DFT results

| crystal | space group | case | method | remark | result | experiment |
|---|---|---|---|---|---|---|
| PbSrZr2O6 | No. 123 | cell parameters taken from PbSrTi2O6 | DFT (PBE) | doubtful | electron band mass 0.90 mₑ | - |
| Sr2Bi2O4BrCl | Amm2 | -1.5% biaxial strain in the (001) plane | DFT (PBE) | doubtful | electron band mass 0.64 mₑ | - |
| AgHgAsS3 | Cc | - | r2SCAN meta-GGA | - | unit-cell parameter a 6.701 Å; lattice parameter b 11.34 Å; cell parameter along the c axis 7.847 Å; density 5.854 g/cm³; mean nearest-neighbour distance 2.344 Å; conventional unit-cell parameter β 114.1 deg | a = 6.643, c = 7.732 Å (X-ray diffraction, on the paper's own axes), density = 6.11 g/cm³ (laffittite) |
| Cu3Au-type Pt3In | - | - | r2SCAN meta-GGA | - | density 17.91 g/cm³; mean nearest-neighbour distance 2.842 Å; unit-cell parameter a 4.019 Å; average distance from the In site to its 12 nearest neighbors 2.842 Å | density = 18.33 g/cm³ (yixunite, given as specific gravity), a = 3.99 Å (Cu3Au type) |
| NbWMoS6 | No. 8 | (100) in-plane biaxial strain of +2% | GFN1-xTB (tight binding) | - | electronic DOS in a window of about ±0.2 eV centered on the Fermi energy 0.643 states/eV per atom | - |
| BaMn2Bi2 | I4/mmm | +3.6% biaxial strain in the (100) plane, other dimensions held | DFT (PBEsol) | - | mean nearest-neighbour distance 2.977 Å; shortest Mn–X distance (X in the first shell) 2.789 Å; longest Mn–neighbour distance in the first coordination sphere 3.160 Å | - |
| LiSbS2 | No. 166 | - | PET-OMAD-S (machine-learned potential) | - | V/N 19.8 Å³ per atom | - |
| FeNi | No. 166 | - | revTPSS | - | electronic DOS in a window of about ±0.2 eV centered on the Fermi energy 0.844 states/eV per atom; ⟨vF⟩ 3.653 10⁵ m/s; DOS spin polarization near EF -61.22 %; largest atomic spin magnetic moment 2.536 μB | Fe0.5Ni0.5 (alloy, Fm-3m): ordered moment = 2.6 μB (for Fe, neutron diffraction and magnetometry) |
| cubic CsPbF3 | Pm-3m | +1.5% biaxial strain in the (001) plane | rSCAN | - | theoretical band gap 3.40 eV | - |
| GeZrO4 | No. 65 | uniaxially strained by +2% along [010], zero transverse strain | DFT-LDA | - | theoretical band gap 1.27 eV | - |
| TaNb3As2Bi2 | Pmm2 | +4.5% uniaxial strain along [001] | DFT (PBEsol) | - | V/N 20.1 Å³ per atom | - |
| ordered Sc0.75In0.25N | No. 12 | - | MACE-MPA-0 (machine-learned potential) | - | bulk modulus B0 184 GPa | - |
| LiCAF (LiCAF) | - | (0001) in-plane biaxial strain of +2% | DFT (PBE) | doubtful | orientationally averaged effective hole mass (harmonic average) 8.001 mₑ | - |
| HfTi2VO8 | No. 3 | - | HSE06 hybrid DFT | - | largest atomic spin magnetic moment 0.769 μB | - |
| Cr2SbTe | P-6m2 | - | DFT (PBEsol) | - | net spin moment 1.48 Bohr magnetons per atom | - |
| AgLiCl2 | No. 166 | - | PET-MAD-S 1.6 (machine-learned potential) | - | elastic stiffness coefficient c44 14.92 GPa; ν (Hill average) 0.336; polycrystalline longitudinal sound velocity 3.823 km s⁻¹; polycrystalline transverse sound velocity 1.900 km s⁻¹; Debye temperature from elastic wave velocities 236.7 K | - |
| MgZn3SSe3 | No. 6 | - | DFT-LDA | - | electron band mass 0.13 mₑ | - |
| ordered Sc0.5In0.5N | No. 156 | - | DFT (PBE) | without LO-TO splitting | highest-frequency Γ mode without LO–TO splitting 548 cm⁻¹ | - |
| cubic perovskite SrNbO3 | - | (110) in-plane biaxial strain of -2.25% | DFT (PBEsol) | - | electronic DOS in a window of about ±0.2 eV centered on the Fermi energy 0.226 states/eV per atom; energy difference ΔE with respect to the unstrained lattice 13.56 meV per atom; ⟨σ∥⟩ (tension positive) -7.585 GPa | - |
| LaScTa2O8 | No. 8 | (001) in-plane biaxial strain of -1.5% | DFT (PBEsol) | - | unit-cell parameter a 14.73 Å; lattice parameter b 3.830 Å; cell parameter along the c axis 5.548 Å; density 7.165 g/cm³; mean nearest-neighbour distance 1.968 Å; shortest Ta–X distance (X in the first shell) 1.826 Å | - |
| HfSi4Ge5 | No. 119 | - | DFT (PBE) | - | theoretical band gap 0.00 eV | - |
| SrLa2P2Cl2 | No. 9 | (001) in-plane biaxial strain of -0.5% | DFT (PBEsol) | - | energy difference ΔE with respect to the unstrained lattice 0.280 meV per atom; ⟨σ∥⟩ (tension positive) -0.287 GPa | - |
| Pb3ZrHfSnO9 | No. 6 | uniaxially strained by +1% along [100], zero transverse strain | revPBE | doubtful | electron band mass 0.41 mₑ | - |
| Ga (gallium) | No. 64 | - | r2SCAN meta-GGA | doubtful | ⟨vF⟩ 8.269 10⁵ m/s | - |